Computed values

At the r²SCAN level, Ti4FeNi [F-43m] shows a bulk modulus of 130 GPa.
At the r²SCAN level, ThMn2Si2 [I4/mmm] shows a bulk modulus of 106 GPa.
At the r2SCAN+U level, Li2MnF4 [C2/c] shows a bulk modulus of 47 GPa.
At the r²SCAN level, Gd3ZnO [Pm-3m] shows a bulk modulus of 79 GPa.
According to r²SCAN, AcNiAl [P2_13] has a bulk modulus of 66 GPa.
According to r²SCAN, Ta3GaC2 [P6_3/mmc] has a bulk modulus of 244 GPa.
At the r²SCAN level, CuAuF5 [P-1] shows a bulk modulus of 41 GPa.
At the r²SCAN level, MnNi6As [P4/mmm] shows a bulk modulus of 190 GPa.
At the r²SCAN level, stannite Cu2ZnSiTe4 [I-42m] shows a bulk modulus of 57 GPa.
At the r2SCAN+rVV10 level, Cu2InTe3 [Cc] shows a bulk modulus of 56 GPa.
According to r2SCAN+rVV10, Ba2AuInO4 [P4/mmm] has a bulk modulus of 98 GPa.
According to r2SCAN+rVV10, NbPdTe5 [Pnma] has a bulk modulus of 36 GPa.
According to r2SCAN+U, K2Ni3F8 [R-3m] has a bulk modulus of 52 GPa.
At the r2SCAN+rVV10 level, CaGdMg2 [P4/mmm] shows a bulk modulus of 33 GPa.
According to r²SCAN, Ag40Au15Hg [P1] has a bulk modulus of 113 GPa.
At the r2SCAN+rVV10 level, Mg2CdSeS2 [Cmc21] shows a bulk modulus of 58 GPa.
According to r²SCAN, MnGe [P6/mmm] has a bulk modulus of 128 GPa. In experiments on MnGe (cubic B20, P213), the bulk modulus is 106 GPa (powder, neutron diffraction under pressure).
According to r2SCAN+rVV10, Sc5Se4 [I4/m] has a bulk modulus of 65 GPa.
At the r2SCAN+rVV10 level, CsPrHgSe3 [Cmcm] shows a bulk modulus of 26 GPa.
According to r²SCAN, NdZnGe [P6_3/mmc] has a bulk modulus of 81 GPa.
According to GGA-PBEsol, CoNiSi4 [P4/mmm] has a bulk modulus of 183 GPa.
At the r²SCAN level, Zr3CSb [Cmcm] shows a bulk modulus of 142 GPa.
According to r2SCAN+rVV10, Sr3CuAg2 [Pnma] has a bulk modulus of 31 GPa.
At the r²SCAN level, MnTaO4 [I4_1md] shows a bulk modulus of 199 GPa.